Simulation summary

[HSE06@PBE] Mo4Se5Te3 (P3m1): calculated E_gap = 0.7 eV
[PET-OMat-S (machine-learned potential)] Li4ScNbN4 (P2/m): bulk modulus B = 123 GPa
[PET-MAD-S 1.6+D3(BJ) (machine-learned potential)] ZnGaInO₄ (R3m, no. 160), +2.4% [112̄0] uniaxial strain, lateral dimensions fixed: energy relative to the unstrained structure = 5.181 meV/atom, σ_uniaxial (tensile > 0) = 5.908 GPa
[DFT-PBE] Al₄NiPt₂Ir (Pmm2, no. 25): N(E) within ~0.2 eV of E_F = 0.334 states/eV per atom
[vdW-DF-cx] rhombohedral TiBaO₃, (0001)-plane biaxial strain: +1.2%: m_h* (harmonic average over directions) = 1.329 m₀, energy relative to the unstrained structure = 3.914 meV/atom, half-trace of the in-plane stress tensor (compression negative) = 3.935 GPa
[PET-OMAD-S (machine-learned potential)] InS, 2D form, uniaxial ΔL/L_0 = +1.5% along the in-plane direction orthogonal to a shortest lattice vector (remark: without LO-TO splitting): top zone-centre optical mode = 285 cm^-1
[DFT-PBEsol] PbZrSn₂O₆ (Fm3̄m, no. 225): heat of formation = -1.6 eV/atom
[revPBE] FeNaAs (P4/nmm, no. 129), uniaxially strained by +1% along [001] (remark: doubtful): calculated E_gap = 0.0 eV
[DFT-PBE] Mn₂SeTe (P6̄m2, no. 187): a-axis lattice constant = 3.929 angstrom, length of lattice vector c = 6.366 angstrom, density = 6.173 g/cc, mean nearest-neighbor separation = 2.740 angstrom
[DFT-PBE] SnZrTiS6, sheet: m_e* = 0.52 m₀
[HSE06@PBE] Na₄TeO₅ (P1̄, no. 2), (001)-plane biaxial strain: +3.6%: calculated E_gap = 3.7 eV
[DFT (LDA)] PbWSe4 (P2/m): calculated E_gap = 0.0 eV
[rSCAN] Al₂InYO₆ (R32, no. 155), (0001)-plane biaxial strain: -3%: calculated minimum direct energy gap = 3.252 eV
[DFT-PBEsol] antiperovskite SnSr₃O: average volume per atom = 27 Å³ per atom
[B3LYP] GeSi2N4 (Pm), at 5 GPa: calculated minimum direct energy gap = 5.835 eV
[GLLB-SC] rhombohedral CsGeBr₃ (R3m, no. 160), (0001)-plane biaxial strain: +1%: calculated E_gap = 2.6 eV
[PET-MAD-S 1.6 (machine-learned potential)] full-Heusler Ga₂RhLi: average volume per atom = 14 Å³ per atom [experimental value: volume = 13.55 Å³/atom (diffraction)]
[revPBE] CrSeO₄ (C2/c, no. 15): magnetization M = 0.7 μB/atom
[SCAN] Zn₂Be₂S₃Se (P3m1, no. 156): m_h* (harmonic average over directions) = 0.435 m₀
[DFT-PBE] fluorite-type PbF₂, (001)-plane biaxial strain: -2.4%: m_e* = 0.70 m₀
[DFT-PBE] TmY2Co13C2 (P6/mmm): average volume per atom = 13 Å³ per atom
[DFT-PBE] Al₂TiLa₃O₉ (P4/mmm, no. 123): magnetization M = 0.1 μB/atom
[RPBE] HgB₂CSn (Pmn2₁, no. 31): N(E) within ~0.2 eV of E_F = 0.252 states/eV per atom
[DFT-r2SCAN] zinc-blende SiGe (F-43m) (remark: doubtful: it includes the strain energy of another functional's geometry): energy per atom referenced to the P3m1 structure = 3.84 meV/atom
[GFN1-xTB (tight binding)] wurtzite BeSe, +3% equibiaxial strain in (0001), other strain components zero: energy relative to the unstrained structure = 20.81 meV/atom, half-trace of the in-plane stress tensor (compression negative) = 6.102 GPa
[DFT-PBE] MgIn2S4 (Fd-3m): m_e* = 0.37 m₀
[DFT-PBE] hexagonal MnTe: average volume per atom = 23 Å³ per atom [experimental value: volume = 24.89 Å³/atom (diffraction)]
[r²SCAN+rVV10] SnHfTe₃S (Pm, no. 6), +4.5% shear deformation between [010] and [100] (remark: doubtful): N(E) within ~0.2 eV of E_F = 0.191 states/eV per atom
[DFT-PBE] CdHgZn2Te4 (Cm), +3% uniaxial strain along [010], other dimensions held (remark: doubtful: the gap is so narrow that the bands may be inverted): m_e* = 0.03 m₀
[PBE+D3(BJ)] WMoS4 (P-6m2), -1.2% uniaxial strain along [11-20] (remark: without LO-TO splitting): top zone-centre optical mode = 469 cm^-1
[DFT-PBE] Hf₂CN (P2/m, no. 10): heat of formation = -1.4 eV/atom
[rSCAN] Ca2InVO6 (P4/mmm) (remark: doubtful: it includes the strain energy of another functional's geometry): heat of formation = -2.5 eV/atom